Computed values

We ran MACE-MPA-0 (machine-learned potential) on Ba3SrRh2O8 (P-3m1) and found that its V/N is 18.2 Å³/atom.
We ran OFR2 on strontium oxide (SrO4) (C2/c, No. 15) and found that its V/N is 12.2 Å³/atom.
We ran rev-vdW-DF2 on GeBr4 (C2/c) and found that its V/N is 34.0 Å³/atom. As measured, GeBr4 (P21/c) has a volume of 34.68 Å³/atom (93 K, diffraction).
We ran DFT-PBEsol on Cd3HgS2Se2 (R3m) and found that its V/N is 26.7 Å³/atom.
When intermetallic Mn3Al5 (Cmmm, No. 65) (-0.75% biaxial strain in the (001) plane) is calculated with PET-OMat-S (machine-learned potential), the V/N is 13.7 Å³/atom.
When powellite (MoCaO4) (+1% biaxial strain in the (001) plane) is calculated with SevenNet-0 (machine-learned potential), the V/N is 13.7 Å³/atom. In the lab, unstrained MoCaO4 (I41/a) shows a volume of 12.98 Å³/atom (diffraction).
We ran DFT (r2SCAN) on Cd3S2Se (P6_3mc, No. 186) (at 2 GPa) and found that its V/N is 25.7 Å³/atom.
When Sr4Sb2O (I4mm) is calculated with HSEsol, the V/N is 29.8 Å³/atom.